First-principles data

crystal, symmetry, system, theory, remark, result, experimental value
Pd5Ni2Si2Ge2, P3m1, -, LDA, -, formation energy from the elements -0.4 eV/atom, -
trigonal Ga1 In1 P1 Sb1, P3m1, -, LDA, -, volume 26 Å³ per atom, -
LaC2, C2/m, -, HSE06, -, formation energy from the elements -0.3 eV/atom, LaC2 (I4/mmm): formation enthalpy = -17 kcal/mol (298 K)
hexagonal Al1 As1 Ru3 Y1, P6̄m2, -, PBEsol, doubtful, mean density of states in a window of roughly ±0.2 eV centred on EF 0.877 states/eV per atom, -
rhombohedral Cd1 O6 Sc2 Sn1, R3, "+1% [0001] uniaxial strain, lateral dimensions fixed", r2SCAN, -, ⟨dNN⟩ 2.079 Å; minimum distance from Sc to its nearest neighbors 2.061 Å; maximum first-shell Sc–neighbour separation r_max 2.220 Å, -
tetragonal Ca2 Co4 Si3 Ta1, P4̄m2, -, SevenNet-0 (machine-learned potential), -, volume 16 Å³ per atom, -
K2ZrCl4Br2, I4/m, -, HSE06, -, bulk modulus K 8 GPa, -
Y2Co2O5, P42/m, -, PBEsol, -, formation energy from the elements -2.4 eV/atom, -
cubic double perovskite Ba₂ZnWO₆, -, -, MACE-MPA-0 (machine-learned potential), -, volume 14 Å³ per atom, volume = 13.37 Å³/atom (diffraction)
C3H3BrN2O3, P21/m, "+1% biaxial strain in the (001) plane, other dimensions held", HISS, -, effective mass of electrons 4.23 m0, -
rhombohedral Lu6 O12 Ta1, R3̄, (0001) plane strained biaxially by -3%, r2SCAN, -, strain perpendicular to the (0001) plane 2.221 %, -
cubic Ba2 Mn1 S6 U1, Fm3̄m, -, SevenNet-l3i5 (machine-learned potential), -, formation energy from the elements -1.5 eV/atom, -
trigonal S3 Se5 Ti3 V1, P3m1, "+3% [11̄00] uniaxial strain, lateral dimensions fixed", rev-vdW-DF2, -, calculated E_gap 0.0 eV, -
orthorhombic Ca1 Cu1 O2, Pmmn, -, MS0, "doubtful: the run may have ended in a false, metastable or unconverged electronic or spin state", net spin moment 0.0 Bohr magnetons per atom, -
tetragonal Co15 Fe1 Ni4, P4/mmm, -, PET-OMat-S (machine-learned potential), -, lowest ω_opt(Γ) (< 0 if imaginary) 68.72 cm⁻¹, -
monoclinic Pd3 Si4, C2/m, (001) plane strained biaxially by +1%, r2SCAN, -, maximum first-shell Si–neighbour separation r_max 2.781 Å; strain perpendicular to the (001) plane -1.067 %, -
trigonal Ag1 Co4 Ni3, P3m1, (0001) plane strained biaxially by -0.75%, MACE-MPA-0 (machine-learned potential), -, volume 12 Å³ per atom, -
orthorhombic Br1 P1 Pb1 Sr1, Pmm2, -, evGW0@r2SCAN, -, calculated minimum direct band gap 2.299 eV; median energy of optical excitations 5.190 eV, -
rhombohedral Cd6 S5 Se1, R3m, at a pressure of 2 GPa, r2SCAN, -, volume 25 Å³ per atom, -
triclinic As4 Ca2 In2 Sr1, P1̄, atomic ordering with C2/m symmetry, LDA, -, calculated E_gap 0.2 eV, -
monoclinic C1 Ga3 N1 P2 Si1, Pm, -, r2SCAN, -, formation energy from the elements -0.3 eV/atom, -
monoclinic C₆H₁₄O₅, C2, at a pressure of 4.5 GPa, HSE06+D3(BJ), -, effective mass of electrons 3.01 m0, -
TaRhCoZn, F-43m, "+3.6% biaxial strain in the (110) plane, other dimensions held", PBEsol, -, ⟨dNN⟩ 2.626 Å; minimum distance from Rh to its nearest neighbors 2.639 Å; maximum first-shell Rh–neighbour separation r_max 2.685 Å, -
RhMnSe4, C2/m, -, SOGGA, doubtful: it includes the strain energy of another functional's geometry, formation energy from the elements -0.4 eV/atom, -